Calculated properties

Task: estimate the DFT (r2SCAN) result for Tl3IBr2 (space group Immm).
Answer: theoretical density 6.304 g/cm³, average nearest-neighbor distance 3.344 Å, cell length a 4.814 Å, cell parameter along the b axis 6.836 Å, lattice parameter c 14.40 Å and I-site bond length averaged over the 6 nearest neighbours 3.484 Å

Task: estimate the DFT (r2SCAN) result for Zr3V3C5N (space group P4/mmm).
Answer: theoretical density 6.204 g/cm³, average nearest-neighbor distance 2.184 Å, cell length a 3.185 Å, lattice parameter c 13.21 Å and Zr-site bond length averaged over the 6 nearest neighbours 2.235 Å

Task: estimate the DFT (r2SCAN) result for cobalt aluminum silicide (CoAl2Si) (space group P6_3/mmc).
Answer: theoretical density 4.466 g/cm³, average nearest-neighbor distance 2.397 Å, cell length a 4.002 Å, lattice parameter c 7.557 Å and Co-site bond length averaged over the 3 nearest neighbours 2.311 Å

Q: What does DFT (r2SCAN) give for AgSbO3 (space group C2/m)?
A: The theoretical density is 6.520 g/cm³, the average nearest-neighbor distance is 2.064 Å, the cell length a is 5.392 Å, the cell parameter along the b axis is 9.200 Å, the lattice parameter c is 6.249 Å and the cell angle beta (conventional cell) is 114.2 deg.

Q: What does DFT (r2SCAN) give for KH (space group P63/mmc)?
A: The theoretical density is 1.487 g/cm³, the average nearest-neighbor distance is 2.822 Å, the cell length a is 3.891 Å, the lattice parameter c is 6.832 Å and the K-site bond length averaged over the 6 nearest neighbours is 2.822 Å.
In the lab, KH (B1, Fm-3m) shows a density of 1.47 g/cm³.

Task: estimate the r2SCAN+rVV10 result for Zr2TiTe6 (space group R-3).
Answer: theoretical density 6.175 g/cm³, average nearest-neighbor distance 2.822 Å, cell length a 6.801 Å, lattice parameter c 20.06 Å and Zr-site bond length averaged over the 6 nearest neighbours 2.890 Å

Task: estimate the DFT (r2SCAN) result for barium tin nitride (BaSnN) (space group P4_2/mmc).
Answer: theoretical density 6.026 g/cm³, average nearest-neighbor distance 2.430 Å, cell length a 4.362 Å, lattice parameter c 7.822 Å and Sn-site bond length averaged over the 2 nearest neighbours 2.181 Å

Q: What does DFT (r2SCAN) give for Hf2Zr2VMoNi2 (space group I4mm)?
A: The theoretical density is 9.632 g/cm³, the average nearest-neighbor distance is 2.790 Å, the cell length a is 4.656 Å, the lattice parameter c is 12.78 Å, the average nearest-neighbor distance around Mo (CN = 14) is 3.031 Å and the average nearest-neighbor distance around V (CN = 14) is 3.016 Å.

Task: estimate the DFT-PBEsol result for Ag3Sn4 intermetallic (space group R-3m).
Answer: theoretical density 8.076 g/cm³, average nearest-neighbor distance 2.796 Å, cell length a 4.485 Å, lattice parameter c 28.27 Å and Ag-site bond length averaged over the 8 nearest neighbours 2.862 Å

Task: estimate the DFT-PBEsol result for LiZnSb (space group F-43m).
Answer: theoretical density 5.145 g/cm³, average nearest-neighbor distance 2.730 Å, cell length a 6.304 Å and Sb-site bond length averaged over the 8 nearest neighbours 2.730 Å
In experiments on it, a = 6.23 Å (powder). In experiments on LiZnSb (GaGeLi type, P63mc), the density is 5.222 g/cm³.

Task: estimate the DFT-PBEsol result for Cu2AuIn intermetallic (space group P4/mmm).
Answer: theoretical density 12.12 g/cm³, average nearest-neighbor distance 2.721 Å, cell length a 4.099 Å, lattice parameter c 3.581 Å and Cu-site bond length averaged over the 12 nearest neighbours 2.780 Å

Q: What does DFT (r2SCAN) give for hafnium selenide (HfSe2) (space group P2_1/c)?
A: The theoretical density is 7.987 g/cm³, the average nearest-neighbor distance is 2.663 Å, the cell length a is 6.389 Å, the cell parameter along the b axis is 6.683 Å, the lattice parameter c is 6.632 Å and the cell angle beta (conventional cell) is 98.91 deg.
When HfSe2 (P-3m1) is measured, the density is 7.46 g/cm³.